Simulation summary

Within GGA-PBEsol, monoclinic AlNiLi2O4 (space group C2/m, monoclinic) is found to have a length of lattice vector a of 9.618 angstrom, a unit cell dimension b of 2.842 angstrom, a unit cell dimension c of 4.854 angstrom, a density of 4.161 g/cc, a ⟨dNN⟩ of 1.938 angstrom and an angle β between the conventional lattice vectors a and c of 100.3 deg.
Within GGA-PBEsol, trigonal AlGaPAs (space group P3m1, trigonal) is found to have a length of lattice vector a of 3.925 angstrom, a unit cell dimension c of 12.90 angstrom, a density of 3.909 g/cc, a ⟨dNN⟩ of 2.395 angstrom, a shortest center-to-vertex distance in the Ga coordination polyhedron of 2.367 angstrom and a maximum first-shell bond length around gallium of 2.451 angstrom.
orthorhombic Rb2Se3 (space group Cmc2_1, orthorhombic) was studied in GGA-PBEsol, where its length of lattice vector a equals 7.599 angstrom, its unit cell dimension b equals 10.98 angstrom, its unit cell dimension c equals 7.720 angstrom, its density equals 4.204 g/cc, its ⟨dNN⟩ equals 2.804 angstrom and its shortest center-to-vertex distance in the Rb coordination polyhedron equals 3.379 angstrom. When Rb2Se3 (Cmc21) is measured, a = 7.856, b = 10.858, c = 7.977 Å (crystal structure determination, on the paper's own axes).
hcp Cd (space group P6_3/mmc, hexagonal) was studied in GGA-PBEsol, where its length of lattice vector a equals 2.936 angstrom, its unit cell dimension c equals 5.741 angstrom, its density equals 8.712 g/cc and its ⟨dNN⟩ equals 2.936 angstrom. In experiments on it, a = 2.979, c = 5.618 Å and the density is 8.65 g/cm³ (distorted hexagonal).
tetragonal GeSi5 (space group I-4m2, tetragonal) (P = 1 GPa) was studied in GGA-PBEsol, where its length of lattice vector a equals 3.855 angstrom, its unit cell dimension c equals 16.33 angstrom, its density equals 2.915 g/cc and its ⟨dNN⟩ equals 2.354 angstrom.
monoclinic Ga7InP5As3 (space group Cm, monoclinic) (uniaxial [010] strain of +2%) was studied in GGA-PBE, where its length of lattice vector a equals 26.11 angstrom, its unit cell dimension b equals 4.075 angstrom, its unit cell dimension c equals 6.885 angstrom, its density equals 4.470 g/cc, its ⟨dNN⟩ equals 2.416 angstrom and its shortest center-to-vertex distance in the As coordination polyhedron equals 2.476 angstrom.
ferroelectric NbLiO3 (space group R3c, rhombohedral) (uniaxial [11-20] strain of +1.6%) was studied in GGA-PBE, where its length of lattice vector a equals 5.195 angstrom, its unit cell dimension c equals 13.97 angstrom, its density equals 4.466 g/cc, its ⟨dNN⟩ equals 1.924 angstrom, its shortest center-to-vertex distance in the Nb coordination polyhedron equals 1.876 angstrom and its maximum first-shell bond length around niobium equals 1.902 angstrom. In the lab, unstrained NbLiO3 (trigonal, R3c) shows a = 5.148 Å (single crystal) and a density of 4.64 g/cm³ (X-ray density).
Within GGA-PBEsol, W2MoN3 (space group P-6m2) (+1% biaxial strain in the (0001) plane) is found to have a length of lattice vector a of 2.872 angstrom, a unit cell dimension c of 8.531 angstrom, a density of 13.78 g/cc, a ⟨dNN⟩ of 2.163 angstrom, a shortest center-to-vertex distance in the W coordination polyhedron of 2.141 angstrom and a maximum first-shell bond length around tungsten of 2.188 angstrom.
monoclinic Cu9V3Lu2P7 (space group Pm, monoclinic) was studied in GGA-PBE, where its length of lattice vector a equals 9.486 angstrom, its unit cell dimension b equals 3.671 angstrom, its unit cell dimension c equals 9.491 angstrom and its angle β between the conventional lattice vectors a and c equals 120.0 deg.
Within GGA-PBEsol, orthorhombic GeSiO4 (space group Cmmm, orthorhombic) (uniaxial [100] strain of -0.8%) is found to have a length of lattice vector a of 6.014 angstrom, a unit cell dimension b of 6.124 angstrom, a unit cell dimension c of 2.793 angstrom, a density of 5.318 g/cc, a ⟨dNN⟩ of 1.802 angstrom and a shortest center-to-vertex distance in the Si coordination polyhedron of 1.784 angstrom.
trigonal Ti2HfN3 (space group P-3m1, trigonal) (under biaxial strain of -0.8% in the (11-20) plane) was studied in GGA-PBEsol, where its length of lattice vector a equals 3.046 angstrom, its unit cell dimension c equals 7.357 angstrom, its density equals 8.828 g/cc, its ⟨dNN⟩ equals 2.125 angstrom, its shortest center-to-vertex distance in the Hf coordination polyhedron equals 2.185 angstrom and its maximum first-shell bond length around hafnium equals 2.195 angstrom.
Within r²SCAN, monoclinic NbTa2HfC4 (space group P2/m, monoclinic) is found to have a length of lattice vector a of 5.519 angstrom, a unit cell dimension b of 3.187 angstrom, a unit cell dimension c of 5.520 angstrom, a density of 12.35 g/cc, a ⟨dNN⟩ of 2.240 angstrom and an angle β between the conventional lattice vectors a and c of 109.3 deg.